Relaxed structures from a DFT study of Ru on Cd's site in CdSe (P63mc)

They can include metastable forms and reference structures, such as a clean host or a free molecule. Learned potentials proposed many of the starting structures, and made any amorphous part.

A periodic cell (Cd47RuSe48, charge -1, atomic moments summing to 2.5 μB), relaxed in r2SCAN+rVV10:
96
Lattice="0 0 14.0861 12.9489 7.476 0 0 14.9521 0" pbc="T T T"
Cd 4.308 9.968 0
Cd 6.481 13.694 -0.001
Se 0.009 2.496 2.525
Se 2.157 6.231 2.648
Se 6.475 6.227 2.65
Se 10.789 6.24 2.637
Se 0.001 9.976 2.65
Se 8.639 9.959 2.643
Se 2.164 13.714 2.648
Se 10.804 13.702 2.636
Se 4.317 17.437 2.645
Se 8.638 17.443 2.648
Se 4.319 9.971 2.652
Se 6.483 13.702 2.65
Cd 2.112 1.277 3.51
Cd 0.006 4.927 3.506
Cd 4.312 4.976 3.514
Cd 2.158 8.717 3.516
Cd 6.484 8.725 3.516
Cd 10.847 8.754 3.502
Cd 4.31 12.468 3.517
Cd 8.65 12.454 3.507
Cd 6.47 16.2 3.513
Cd 10.796 16.181 3.509
Cd 8.647 19.942 3.511
Cd 12.947 19.952 3.51
Se 0.003 4.987 6.164
Se 4.32 4.985 6.168
Se 2.161 8.723 6.169
Se 6.477 8.726 6.169
Se 10.796 8.724 6.16
Se 0.003 12.462 6.165
Se 4.315 12.463 6.17
Se 8.636 12.461 6.162
Se 2.163 16.199 6.167
Se 6.477 16.199 6.166
Se 10.795 16.195 6.162
Se 8.64 19.937 6.164
Cd 6.48 6.231 7.043
Cd 0.001 9.971 7.046
Cd 4.318 9.971 7.05
Cd 8.642 9.969 7.05
Cd 6.479 13.705 7.045
Cd 8.638 17.444 7.042
Cd 0.005 2.494 7.055
Cd 4.316 2.491 7.055
Cd 2.158 6.228 7.053
Cd 10.797 6.237 7.051
Cd 2.158 13.713 7.057
Cd 10.797 13.702 7.051
Se 0.006 2.495 9.688
Se 2.155 6.232 9.697
Se 6.474 6.23 9.691
Se 10.794 6.238 9.694
Se 0.003 9.977 9.693
Se 4.318 9.972 9.697
Se 8.642 9.963 9.692
Se 2.162 13.718 9.699
Se 6.48 13.702 9.692
Se 10.797 13.704 9.695
Se 4.319 17.442 9.699
Se 8.638 17.444 9.689
Cd 2.154 1.259 10.63
Cd 0.001 4.975 10.625
Cd 4.313 4.984 10.583
Cd 8.639 4.988 10.573
Cd 2.158 8.722 10.581
Cd 6.481 8.726 10.576
Cd 10.809 8.731 10.623
Cd 0.004 12.471 10.584
Cd 4.313 12.466 10.581
Cd 8.639 12.453 10.58
Cd 6.478 16.197 10.576
Cd 10.796 16.196 10.576
Se 4.308 4.978 13.224
Se 2.152 8.708 13.224
Se 6.471 8.721 13.22
Se 10.89 8.778 13.247
Se 8.632 12.448 13.222
Se 4.306 12.463 13.224
Se 6.467 16.192 13.22
Se 10.792 16.186 13.219
Se 8.633 19.93 13.218
Se 12.947 19.938 13.225
Se 2.051 1.3 13.252
Se 12.941 12.333 13.25
Cd 2.099 6.189 14.074
Cd 6.464 6.221 14.084
Cd 10.787 6.285 14.059
Cd 8.679 9.929 14.068
Ru 12.945 9.962 14.078
Cd 10.838 13.665 14.059
Cd 2.151 13.768 14.074
Cd 4.263 17.409 14.068
Cd 8.634 17.434 14.084
Cd 12.947 17.451 14.084

A periodic cell (Cd47RuSe48, charge +1, atomic moments summing to 0.8 μB), relaxed in r2SCAN+rVV10:
96
Lattice="0 0 14.0861 12.9489 7.476 0 0 14.9521 0" pbc="T T T"
Cd 4.268 2.48 0
Cd 2.152 6.196 0.045
Cd 6.468 6.222 0.016
Cd 0.002 9.937 0.025
Cd 4.35 9.925 0.013
Cd 8.707 9.998 0.036
Cd 2.154 13.588 0.045
Cd 6.457 13.71 0.021
Cd 10.688 13.761 0.039
Cd 8.609 17.483 0.002
Cd 10.858 21.204 0.004
Se 0.005 2.525 2.32
Se 4.313 2.503 2.639
Se 8.623 17.459 2.648
Se 10.801 21.184 2.642
Se 2.171 6.234 2.675
Se 6.47 6.231 2.66
Se 0 9.964 2.666
Se 4.322 9.964 2.658
Se 8.634 9.983 2.667
Se 2.151 13.69 2.673
Se 6.468 13.712 2.663
Se 10.759 13.728 2.67
Cd 2.14 1.258 3.443
Cd 8.633 4.995 3.536
Cd 6.475 8.717 3.548
Cd 10.812 8.733 3.455
Cd 4.324 12.452 3.549
Cd 12.932 12.473 3.457
Cd 6.47 16.205 3.536
Cd 4.326 4.981 3.558
Cd 2.163 8.733 3.554
Cd 8.616 12.471 3.564
Cd 10.777 16.223 3.551
Cd 12.939 19.925 3.554
Se 2.141 1.257 6.096
Se 10.819 8.738 6.107
Se 12.947 12.448 6.108
Se 4.313 4.981 6.202
Se 8.646 4.998 6.182
Se 2.165 8.71 6.196
Se 6.492 8.727 6.192
Se 4.314 12.456 6.189
Se 8.637 12.457 6.206
Se 6.463 16.207 6.181
Se 10.787 16.193 6.194
Se 12.942 19.937 6.195
Cd 0.009 2.502 7.026
Cd 2.156 13.726 7.024
Cd 8.628 17.453 7.049
Cd 4.291 2.481 7.055
Cd 2.139 6.212 7.061
Cd 6.479 6.231 7.057
Cd 10.796 6.261 7.057
Cd 0.004 9.963 7.053
Cd 4.324 9.961 7.067
Cd 8.664 9.958 7.057
Cd 6.472 13.713 7.051
Cd 10.81 13.695 7.057
Se 0.034 2.51 9.675
Se 2.127 6.208 9.722
Se 6.469 6.224 9.704
Se 10.796 6.27 9.717
Se 4.329 9.95 9.717
Se 8.675 9.945 9.718
Se 0.008 9.957 9.698
Se 2.167 13.707 9.682
Se 6.477 13.704 9.697
Se 10.817 13.692 9.712
Se 4.289 17.422 9.715
Se 8.629 17.452 9.7
Cd 0.004 12.453 10.534
Cd 8.636 12.457 10.544
Cd 4.31 4.977 10.561
Cd 8.638 4.992 10.568
Cd 2.163 8.71 10.582
Cd 6.495 8.714 10.585
Cd 10.857 8.756 10.603
Cd 4.321 12.45 10.564
Cd 12.942 12.436 10.648
Cd 2.139 16.174 10.598
Cd 6.474 16.197 10.566
Cd 10.788 16.198 10.555
Se 4.3 4.969 13.213
Se 8.669 5.042 13.221
Se 2.163 8.679 13.234
Se 6.557 8.721 13.236
Se 0.001 12.416 13.186
Se 4.324 12.426 13.214
Se 8.606 12.462 13.196
Se 6.442 16.209 13.22
Se 10.769 16.219 13.208
Se 2.004 1.197 13.31
Se 11.053 8.861 13.322
Se 12.853 12.347 13.359
Ru 0.098 2.54 13.998

A periodic cell (Cd23RuSe24, charge +1, atomic moments summing to 0.8 μB), relaxed in r2SCAN+rVV10 with forces of up to 0.13 eV/Å left:
48
Lattice="8.6326 0 -7.0431 -4.3163 7.476 -7.0431 4.3163 7.476 7.0431" pbc="T T T"
Se 2.157 8.745 -7.989
Se 6.425 8.755 -8.026
Se 4.234 4.986 -7.937
Cd 6.331 6.3 -7.074
Cd 4.329 2.54 -6.969
Cd 2.092 6.265 -7.021
Cd 8.594 9.908 -7.035
Cd 4.311 10.021 -7.041
Se 8.651 2.538 -4.713
Se 6.468 13.724 -4.457
Se 2.103 6.257 -4.368
Se 6.435 6.289 -4.43
Se 0.031 9.988 -4.437
Se 4.325 9.974 -4.401
Se 8.671 9.961 -4.378
Se 4.304 2.527 -4.327
Se -2.13 6.198 -4.329
Cd 6.499 1.26 -3.605
Cd 8.589 5.017 -3.619
Cd -2.141 8.747 -3.65
Cd 4.293 5.061 -3.517
Cd 2.169 8.747 -3.485
Cd 6.495 8.771 -3.491
Cd 0.037 12.456 -3.497
Cd 4.337 12.468 -3.516
Cd 8.602 12.468 -3.549
Cd 2.181 1.207 -3.447
Cd 0.022 4.943 -3.417
Se 8.648 5.017 -0.958
Se 4.26 4.962 -0.869
Se 6.556 8.68 -0.851
Se -0.006 12.407 -0.859
Se 4.323 12.384 -0.874
Se 2.14 8.654 -0.841
Se 11.019 8.884 -0.767
Se 1.993 1.165 -0.749
Se -0.101 4.859 -0.703
Ru 0.081 2.535 -0.075
Cd 10.816 6.269 -0.068
Cd 4.284 2.452 -0.041
Cd 6.454 6.167 -0.008
Cd 4.343 9.868 0.004
Cd 2.139 6.183 0.109
Cd 2.174 13.537 0.078
Se 6.494 6.226 2.645
Se 2.179 6.268 2.741
Se 4.386 9.969 2.656
Cd 2.227 8.786 3.561

A periodic cell (Cd23RuSe24, charge -1, net moment 3 μB), relaxed in HSE06:
48
Lattice="8.6326 0 -7.0431 -4.3163 7.476 -7.0431 4.3163 7.476 7.0431" pbc="T T T"
Cd 4.327 5 -10.568
Cd 6.433 8.753 -10.567
Se 4.31 4.971 -7.917
Se 2.148 8.718 -7.912
Se 6.468 8.707 -7.91
Cd 6.517 6.186 -7.072
Cd -2.166 6.288 -7.052
Ru 8.619 2.48 -7.045
Cd 2.155 6.22 -7.046
Cd 4.311 9.957 -7.033
Cd 8.625 9.968 -7.046
Se 8.639 2.495 -4.478
Se 4.323 2.487 -4.396
Se -2.142 6.242 -4.392
Se 2.166 6.231 -4.396
Se 6.492 6.228 -4.405
Se 0.001 9.971 -4.395
Se 4.324 9.974 -4.382
Se 8.647 9.974 -4.396
Se 6.481 13.72 -4.402
Cd 2.168 1.263 -3.462
Cd 6.527 1.281 -3.528
Cd 8.646 4.934 -3.527
Cd 0.004 4.988 -3.471
Cd 4.334 4.981 -3.525
Cd 2.155 8.724 -3.518
Cd 6.493 8.713 -3.526
Cd 10.807 8.727 -3.472
Cd 4.328 12.48 -3.521
Se 0 4.883 -0.85
Se 4.305 4.977 -0.872
Se 8.626 4.975 -0.867
Se 2.15 8.706 -0.871
Se 6.467 8.715 -0.878
Se -0.004 12.462 -0.868
Se 4.299 12.459 -0.873
Se 2.075 1.293 -0.841
Se 10.851 8.758 -0.849
Cd 4.267 2.46 -0.017
Cd 2.104 6.191 -0.009
Cd 6.461 6.218 0.003
Cd 10.779 6.276 -0.026
Cd 8.665 9.928 -0.014
Cd 4.307 9.963 0.006
Se 2.158 6.24 2.65
Se 4.325 9.975 2.642
Se 6.477 6.245 2.652
Cd 4.316 4.988 3.524

A periodic cell (Cd23RuSe24, charge +4, net moment 2 μB), relaxed in HSE06:
48
Lattice="8.6326 0 -7.0431 -4.3163 7.476 -7.0431 4.3163 7.476 7.0431" pbc="T T T"
Cd 2.027 8.622 -10.537
Se 6.47 8.751 -7.952
Se 4.296 4.972 -7.943
Se 2.172 8.724 -7.945
Ru 8.62 2.489 -7.037
Cd 4.174 2.583 -6.951
Cd 2.157 6.241 -7.007
Cd 6.301 6.318 -7.025
Cd 8.64 9.949 -6.998
Cd 4.319 9.982 -7.008
Cd 0.156 10.078 -7.002
Cd 6.481 13.55 -7.016
Se 8.646 2.476 -4.741
Se 6.458 6.241 -4.435
Se 2.153 6.251 -4.367
Se 0.021 9.982 -4.418
Se 4.313 9.979 -4.392
Se 8.618 9.953 -4.359
Se 6.48 13.7 -4.424
Se 4.312 2.523 -4.341
Se -2.172 6.214 -4.332
Cd 0.031 4.945 -3.689
Cd 4.312 5.034 -3.535
Cd 8.599 5.152 -3.5
Cd -1.998 8.665 -3.502
Cd 2.182 8.732 -3.51
Cd 6.448 8.734 -3.518
Cd 0.052 12.437 -3.499
Cd 4.327 12.447 -3.507
Cd 8.6 12.434 -3.532
Se 4.318 5.001 -0.904
Se 8.611 4.988 -0.904
Se 2.127 8.694 -0.874
Se 6.507 8.688 -0.879
Se 0.005 12.445 -0.874
Se 4.329 12.492 -0.871
Se 0.009 4.65 -0.769
Se 11.043 8.886 -0.752
Se 1.868 1.413 -0.747
Cd 4.324 9.96 -0.093
Cd 6.472 6.23 0.048
Cd 2.315 6.298 0.103
Cd 2.154 13.514 0.104
Se 4.308 9.95 2.588
Se 2.19 6.197 2.707
Se 6.492 6.221 2.687
Cd 2.159 8.732 3.368
Cd 6.446 8.714 3.363

A periodic cell (Cd23RuSe24, charge -2), relaxed in HSE06:
48
Lattice="8.6326 0 -7.0431 -4.3163 7.476 -7.0431 4.3163 7.476 7.0431" pbc="T T T"
Cd 4.348 5.053 -10.554
Se 2.101 8.75 -7.966
Se 4.284 4.99 -7.904
Se 6.469 8.655 -7.831
Cd 4.385 2.469 -7.058
Cd -2.138 6.333 -7.052
Cd 6.546 6.109 -7.045
Cd 2.121 6.255 -7.032
Cd 4.278 9.959 -7.046
Ru 8.359 2.317 -6.718
Se 4.325 2.458 -4.388
Se 8.874 2.613 -4.361
Se -2.088 6.241 -4.365
Se 2.112 6.206 -4.363
Se 6.488 6.216 -4.369
Se 0.07 9.98 -4.408
Se 4.333 9.991 -4.382
Se 8.639 10.031 -4.421
Se 6.531 13.799 -4.437
Cd 6.634 1.384 -3.611
Cd 4.365 12.528 -3.567
Cd 4.307 4.966 -3.523
Cd 2.191 8.705 -3.493
Cd 6.508 8.727 -3.55
Cd 8.676 5.059 -3.41
Cd -2.036 8.716 -3.42
Cd 2.13 1.28 -3.31
Cd -0.027 4.908 -3.327
Se 10.901 8.835 -1.018
Se 4.266 4.936 -0.865
Se 6.515 8.703 -0.902
Se 0.026 12.463 -0.886
Se 4.293 12.47 -0.915
Se 8.655 5.033 -0.775
Se 2.129 8.603 -0.847
Se 1.755 1.384 -0.673
Se -0.094 4.525 -0.69
Cd 10.859 6.363 -0.063
Cd 4.315 9.943 -0.084
Cd 4.137 2.384 -0.041
Cd 1.985 6.042 -0.019
Cd 6.41 6.217 0.019
Cd 0.003 9.968 -0.029
Se 2.18 6.257 2.632
Se 4.392 9.995 2.562
Se 6.492 6.299 2.67
Cd 2.212 8.781 3.394
Cd 4.345 5.003 3.508

A periodic cell (Cd23RuSe24, charge -2, net moment 2 μB), relaxed in HSE06:
48
Lattice="8.6326 0 -7.0431 -4.3163 7.476 -7.0431 4.3163 7.476 7.0431" pbc="T T T"
Cd 6.434 8.765 -10.558
Cd 4.344 5.009 -10.543
Se 4.305 4.965 -7.895
Se 2.131 8.705 -7.901
Se 6.456 8.699 -7.9
Ru 8.625 2.474 -7.04
Cd 2.135 6.204 -7.031
Cd 6.509 6.18 -7.045
Cd -2.174 6.269 -7.044
Cd -0.064 9.927 -7.034
Cd 4.293 9.95 -7.036
Cd 8.61 9.96 -7.031
Se 8.639 2.498 -4.479
Se 4.333 2.497 -4.388
Se 2.175 6.238 -4.382
Se 6.504 6.233 -4.384
Se -2.132 6.253 -4.384
Se 0.007 9.977 -4.377
Se 4.333 9.978 -4.381
Se 8.667 9.985 -4.38
Se 6.497 13.727 -4.385
Cd 6.527 1.287 -3.511
Cd 8.662 4.932 -3.515
Cd 0.017 5.002 -3.454
Cd 4.344 4.99 -3.503
Cd 2.171 8.736 -3.504
Cd 6.507 8.732 -3.521
Cd 4.341 12.483 -3.517
Cd 2.185 1.267 -3.447
Cd 10.827 8.741 -3.435
Se 4.285 4.964 -0.853
Se 8.618 4.974 -0.857
Se 2.137 8.7 -0.856
Se 6.456 8.709 -0.868
Se 4.29 12.438 -0.865
Se -0.016 12.457 -0.857
Se 2.069 1.278 -0.829
Se -0.011 4.875 -0.836
Se 10.853 8.762 -0.82
Cd 2.087 6.188 0.017
Cd 6.447 6.212 0.008
Cd 10.771 6.272 -0.007
Cd 4.293 9.948 0.03
Cd 8.649 9.921 -0.003
Se 2.166 6.255 2.67
Se 6.488 6.251 2.66
Se 4.341 9.986 2.667
Cd 4.327 5 3.535

A periodic cell (Cd23RuSe24, net moment 2 μB), relaxed in HSE06:
48
Lattice="8.6326 0 -7.0431 -4.3163 7.476 -7.0431 4.3163 7.476 7.0431" pbc="T T T"
Cd 4.31 5.007 -10.564
Se 2.14 8.743 -7.953
Se 4.26 4.984 -7.913
Se 6.449 8.711 -7.92
Cd 8.625 9.943 -7.053
Cd 4.375 2.488 -7.041
Ru 8.609 2.464 -7.014
Cd 6.413 6.224 -7.031
Cd 2.118 6.252 -7.023
Cd 4.3 9.988 -7.033
Se 8.748 2.571 -4.513
Se 4.328 2.473 -4.382
Se -2.134 6.222 -4.359
Se 2.122 6.22 -4.366
Se 6.461 6.234 -4.381
Se 0.038 9.966 -4.404
Se 4.326 9.986 -4.385
Se 8.635 9.988 -4.405
Se 6.501 13.762 -4.437
Cd 6.572 1.314 -3.577
Cd 4.303 4.976 -3.527
Cd 8.637 5.013 -3.499
Cd -2.125 8.733 -3.525
Cd 2.181 8.716 -3.497
Cd 6.487 8.728 -3.522
Cd 0.02 12.456 -3.527
Cd 4.347 12.501 -3.548
Cd 2.155 1.241 -3.443
Cd -0.013 4.937 -3.434
Se 4.275 4.953 -0.871
Se 8.648 5.024 -0.855
Se 6.52 8.708 -0.877
Se 10.94 8.844 -0.939
Se -0.001 12.436 -0.88
Se 4.308 12.446 -0.896
Se 1.998 1.22 -0.779
Se -0.121 4.806 -0.764
Se 2.148 8.65 -0.85
Cd 10.835 6.315 -0.054
Cd 4.246 2.446 -0.012
Cd 2.075 6.132 0.017
Cd 6.436 6.214 0
Cd 4.333 9.94 -0.038
Cd 2.157 13.657 0.033
Se 6.481 6.247 2.648
Se 4.364 9.975 2.61
Se 2.171 6.241 2.66
Cd 2.189 8.757 3.447

A periodic cell (Cd23RuSe24, net moment 4 μB), relaxed in HSE06:
48
Lattice="8.6326 0 -7.0431 -4.3163 7.476 -7.0431 4.3163 7.476 7.0431" pbc="T T T"
Cd 4.319 5 -10.563
Se 4.285 4.972 -7.914
Se 2.147 8.723 -7.921
Se 6.455 8.709 -7.918
Cd 4.325 2.478 -7.031
Ru 8.625 2.471 -7.027
Cd 2.13 6.231 -7.031
Cd 6.447 6.211 -7.043
Cd 8.619 9.95 -7.047
Cd 4.303 9.975 -7.034
Se 8.662 2.512 -4.459
Se 4.33 2.487 -4.381
Se -2.141 6.23 -4.384
Se 2.153 6.236 -4.385
Se 6.478 6.231 -4.396
Se 0.016 9.969 -4.398
Se 4.332 9.984 -4.387
Se 8.65 9.981 -4.397
Se 6.493 13.732 -4.418
Cd 2.169 1.252 -3.485
Cd 6.525 1.272 -3.53
Cd 0.008 4.973 -3.485
Cd 4.315 4.985 -3.523
Cd 8.644 4.994 -3.517
Cd -2.14 8.729 -3.522
Cd 2.177 8.727 -3.506
Cd 6.495 8.727 -3.529
Cd 0.015 12.46 -3.525
Cd 4.34 12.491 -3.538
Se 4.291 4.969 -0.871
Se 8.63 4.994 -0.871
Se 2.145 8.686 -0.86
Se 6.481 8.711 -0.882
Se 10.841 8.777 -0.876
Se -0.013 12.446 -0.878
Se 4.3 12.453 -0.886
Se 2.086 1.253 -0.826
Se -0.042 4.892 -0.839
Cd 4.286 2.469 -0.008
Cd 2.115 6.181 0.01
Cd 6.447 6.219 -0.001
Cd 10.799 6.263 -0.027
Cd 4.317 9.951 -0.021
Cd 2.145 13.685 0.012
Se 6.481 6.246 2.649
Se 4.346 9.977 2.631
Se 2.169 6.239 2.655
Cd 2.188 8.744 3.504

A periodic cell (Cd23RuSe24, charge +2, net moment 2 μB), relaxed in HSE06:
48
Lattice="8.6326 0 -7.0431 -4.3163 7.476 -7.0431 4.3163 7.476 7.0431" pbc="T T T"
Se 2.148 8.738 -7.97
Se 6.435 8.761 -7.991
Se 4.298 4.976 -7.927
Cd 6.521 13.645 -7.059
Cd 4.353 2.532 -6.975
Cd 2.152 6.243 -7.028
Cd 6.355 6.312 -7.028
Cd 8.626 9.924 -7.017
Cd 4.295 10.007 -7.026
Se 8.616 2.569 -4.729
Se 0.006 9.972 -4.453
Se -2.139 6.215 -4.35
Se 2.13 6.241 -4.376
Se 6.449 6.273 -4.407
Se 8.668 9.947 -4.365
Se 4.323 9.983 -4.394
Se 6.5 13.713 -4.436
Se 4.32 2.507 -4.341
Cd 6.474 1.225 -3.567
Cd 8.614 5.066 -3.57
Cd -2.116 8.722 -3.586
Cd 0.025 4.955 -3.487
Cd 4.306 5.028 -3.531
Cd 2.164 8.734 -3.528
Cd 6.48 8.755 -3.498
Cd 0.032 12.437 -3.527
Cd 8.63 12.448 -3.531
Cd 4.338 12.475 -3.53
Se 4.296 4.98 -0.887
Se 8.643 5.018 -0.931
Se 2.149 8.687 -0.877
Se 6.556 8.719 -0.855
Se 0.013 12.409 -0.887
Se 4.331 12.462 -0.888
Se 1.954 1.212 -0.791
Se 11.073 8.867 -0.771
Se -0.089 4.828 -0.712
Ru 0.085 2.538 -0.066
Cd 4.346 9.951 -0.055
Cd 4.299 2.499 -0.041
Cd 6.464 6.223 0.002
Cd 2.217 6.246 0.072
Cd 2.161 13.572 0.057
Se 4.349 9.99 2.614
Se 6.486 6.226 2.65
Se 2.188 6.25 2.698
Cd 6.463 8.708 3.465
Cd 2.23 8.758 3.501

A periodic cell (Cd23RuSe24, charge +2), relaxed in HSE06 with forces of up to 0.11 eV/Å left:
48
Lattice="8.6326 0 -7.0431 -4.3163 7.476 -7.0431 4.3163 7.476 7.0431" pbc="T T T"
Se 2.145 8.743 -7.968
Se 6.463 8.717 -7.974
Se 4.287 4.981 -7.925
Cd 6.515 13.646 -7.053
Cd 4.311 2.545 -6.968
Cd 6.399 6.245 -7.049
Cd 2.139 6.251 -7.029
Cd 8.631 9.924 -7.022
Cd 4.309 9.991 -7.037
Se 8.653 2.502 -4.693
Se 2.136 6.249 -4.379
Se 6.461 6.257 -4.427
Se 0.026 9.976 -4.433
Se 4.333 9.984 -4.402
Se 8.661 9.953 -4.373
Se 6.494 13.704 -4.43
Se 4.316 2.506 -4.337
Se -2.138 6.214 -4.345
Cd 6.469 1.221 -3.567
Cd 8.62 5.059 -3.581
Cd -2.089 8.713 -3.568
Cd 0.028 4.947 -3.527
Cd 4.308 5.028 -3.532
Cd 2.18 8.739 -3.518
Cd 6.485 8.747 -3.509
Cd 0.039 12.445 -3.523
Cd 8.629 12.445 -3.525
Cd 4.333 12.472 -3.526
Se 4.325 4.995 -0.891
Se 8.648 5.001 -0.937
Se 2.15 8.672 -0.872
Se 6.536 8.718 -0.868
Se 0.015 12.423 -0.883
Se 4.292 12.502 -0.881
Se 1.914 1.374 -0.773
Se 0.015 4.724 -0.771
Se 11.006 8.86 -0.778
Cd 4.334 9.966 -0.076
Ru -0.005 2.499 -0.016
Cd 4.326 2.527 -0.019
Cd 6.484 6.225 0.008
Cd 2.226 6.225 0.071
Cd 2.125 13.647 0.065
Se 4.339 9.983 2.582
Se 6.49 6.246 2.66
Se 2.193 6.253 2.699
Cd 6.443 8.73 3.484
Cd 2.22 8.772 3.489

A periodic cell (Cd23RuSe24, charge +1, net moment 3 μB), relaxed in HSE06:
48
Lattice="8.6326 0 -7.0431 -4.3163 7.476 -7.0431 4.3163 7.476 7.0431" pbc="T T T"
Cd 4.303 4.996 -10.57
Se 2.149 8.747 -7.955
Se 4.274 4.987 -7.921
Se 6.456 8.733 -7.931
Cd 4.355 2.511 -7.023
Ru 8.625 2.479 -7.032
Cd 2.135 6.253 -7.015
Cd 6.387 6.263 -7.028
Cd -0.037 9.945 -7.041
Cd 4.305 9.998 -7.024
Se 8.741 2.561 -4.56
Se 4.317 2.477 -4.37
Se -2.148 6.222 -4.363
Se 2.116 6.222 -4.361
Se 6.455 6.237 -4.394
Se 0.027 9.961 -4.404
Se 4.322 9.982 -4.385
Se 8.627 9.977 -4.391
Se 6.496 13.751 -4.443
Cd 6.523 1.277 -3.559
Cd -0.021 4.943 -3.467
Cd 4.298 4.989 -3.53
Cd 8.615 5.02 -3.506
Cd -2.119 8.718 -3.525
Cd 2.177 8.719 -3.499
Cd 6.474 8.728 -3.512
Cd 0.026 12.446 -3.525
Cd 4.342 12.488 -3.545
Se 4.276 4.958 -0.878
Se 8.646 5.024 -0.87
Se 2.155 8.659 -0.852
Se 6.533 8.706 -0.869
Se 10.955 8.846 -0.912
Se 0.007 12.433 -0.883
Se 4.326 12.458 -0.896
Se 1.986 1.24 -0.775
Se -0.098 4.811 -0.763
Cd 2.123 6.171 0.047
Cd 6.442 6.213 0.004
Cd 10.838 6.27 -0.047
Cd 0.005 9.942 0.006
Cd 4.342 9.945 -0.044
Cd 2.165 13.617 0.042
Se 6.482 6.235 2.649
Se 4.351 9.972 2.611
Se 2.167 6.225 2.684
Cd 2.179 8.747 3.428
Cd 6.455 8.701 3.563

A periodic cell (Cd23RuSe24, charge +1, net moment 1 μB), relaxed in HSE06:
48
Lattice="8.6326 0 -7.0431 -4.3163 7.476 -7.0431 4.3163 7.476 7.0431" pbc="T T T"
Se 2.147 8.742 -7.962
Se 6.432 8.741 -7.981
Se 4.266 4.984 -7.917
Cd 4.367 2.518 -7
Cd 2.123 6.249 -7.016
Cd 6.366 6.277 -7.027
Cd 8.621 9.923 -7.034
Cd 4.301 10.001 -7.026
Se 8.628 2.539 -4.699
Se 4.302 2.491 -4.355
Se 2.118 6.228 -4.36
Se 6.441 6.255 -4.394
Se 0.009 9.966 -4.416
Se 4.323 9.978 -4.386
Se 8.663 9.956 -4.374
Se 6.495 13.722 -4.426
Se -2.14 6.213 -4.349
Cd 6.492 1.258 -3.57
Cd 8.612 5.012 -3.567
Cd -2.162 8.737 -3.594
Cd 4.293 4.998 -3.517
Cd 2.169 8.723 -3.503
Cd 6.486 8.74 -3.508
Cd 0.025 12.446 -3.523
Cd 4.338 12.482 -3.538
Cd 8.626 12.458 -3.522
Cd -0.002 4.945 -3.442
Se 4.277 4.961 -0.865
Se 8.657 5.017 -0.918
Se 2.152 8.665 -0.856
Se 6.549 8.71 -0.862
Se -0.001 12.412 -0.876
Se 4.316 12.445 -0.889
Se 1.995 1.196 -0.786
Se 11.037 8.87 -0.775
Se -0.102 4.841 -0.717
Ru 0.075 2.523 -0.058
Cd 4.273 2.467 -0.011
Cd 6.455 6.207 -0.007
Cd 10.84 6.253 -0.027
Cd 4.344 9.938 -0.045
Cd 2.137 6.186 0.063
Cd 2.153 13.593 0.055
Se 6.482 6.23 2.641
Se 4.356 9.985 2.621
Se 2.174 6.251 2.706
Cd 6.459 8.702 3.546
Cd 2.223 8.764 3.519

A periodic cell (Cd23RuSe24, charge +3, net moment 3 μB), relaxed in HSE06:
48
Lattice="8.6326 0 -7.0431 -4.3163 7.476 -7.0431 4.3163 7.476 7.0431" pbc="T T T"
Cd 2.097 8.678 -10.574
Se 2.153 8.733 -7.956
Se 6.45 8.775 -7.983
Se 4.308 4.983 -7.941
Cd 6.517 13.609 -7.055
Cd 4.295 2.556 -6.988
Cd 2.16 6.236 -7.015
Cd 6.349 6.329 -7.041
Cd 8.641 9.94 -7.013
Cd 4.301 10.003 -7.016
Se 8.636 2.576 -4.742
Se 4.321 2.518 -4.361
Se -2.148 6.217 -4.35
Se 2.134 6.242 -4.367
Se 6.449 6.27 -4.43
Se 0.01 9.973 -4.446
Se 4.317 9.984 -4.393
Se 8.648 9.954 -4.364
Se 6.496 13.722 -4.442
Cd 0.021 4.95 -3.55
Cd -2.074 8.703 -3.561
Cd 4.312 5.034 -3.536
Cd 8.595 5.114 -3.537
Cd 2.169 8.734 -3.519
Cd 6.465 8.75 -3.506
Cd 0.044 12.433 -3.518
Cd 4.339 12.468 -3.524
Cd 8.619 12.451 -3.538
Se 4.3 4.985 -0.897
Se 8.633 5.011 -0.919
Se 2.15 8.691 -0.872
Se 6.546 8.704 -0.866
Se 0.026 12.427 -0.884
Se 4.344 12.463 -0.883
Se 1.911 1.255 -0.798
Se 11.092 8.859 -0.77
Se -0.058 4.784 -0.699
Cd 4.348 9.95 -0.056
Ru 0.052 2.522 -0.035
Cd 4.345 2.532 -0.019
Cd 6.464 6.221 0.018
Cd 2.246 6.262 0.079
Cd 2.179 13.56 0.063
Se 4.345 9.971 2.617
Se 2.188 6.223 2.701
Se 6.492 6.219 2.659
Cd 2.201 8.744 3.423
Cd 6.47 8.7 3.435

A periodic cell (Cd23RuSe24, charge +3, net moment 1 μB), relaxed in HSE06:
48
Lattice="8.6326 0 -7.0431 -4.3163 7.476 -7.0431 4.3163 7.476 7.0431" pbc="T T T"
Cd 2.11 8.666 -10.59
Se 2.153 8.734 -7.966
Se 6.462 8.73 -7.961
Se 4.297 4.975 -7.936
Ru 8.621 2.496 -7.045
Cd 4.25 2.563 -6.954
Cd 2.147 6.244 -7.021
Cd 6.374 6.268 -7.042
Cd 8.632 9.938 -7.013
Cd 4.307 9.99 -7.028
Cd 6.501 13.599 -7.038
Se 8.642 2.489 -4.714
Se 2.151 6.257 -4.379
Se 6.465 6.251 -4.433
Se 0.027 9.984 -4.437
Se 4.328 9.985 -4.402
Se 8.648 9.953 -4.37
Se 6.487 13.699 -4.434
Se 4.319 2.516 -4.332
Se -2.148 6.218 -4.342
Cd 0.041 4.949 -3.604
Cd 4.316 5.035 -3.531
Cd 8.62 5.112 -3.549
Cd -2.031 8.695 -3.53
Cd 2.185 8.742 -3.516
Cd 6.472 8.743 -3.518
Cd 0.046 12.446 -3.516
Cd 8.617 12.442 -3.532
Cd 4.335 12.463 -3.518
Se 4.331 5.006 -0.897
Se 8.634 4.999 -0.926
Se 2.135 8.682 -0.876
Se 6.531 8.705 -0.879
Se 0.01 12.435 -0.884
Se 4.307 12.496 -0.876
Se -0.003 4.691 -0.782
Se 11.028 8.893 -0.79
Se 1.897 1.387 -0.743
Cd 4.334 9.958 -0.087
Cd 4.384 2.564 -0.008
Cd 6.484 6.23 0.029
Cd 2.264 6.252 0.074
Cd 2.136 13.607 0.073
Se 4.337 9.973 2.579
Se 2.196 6.232 2.689
Se 6.495 6.24 2.677
Cd 6.453 8.73 3.436
Cd 2.205 8.757 3.425
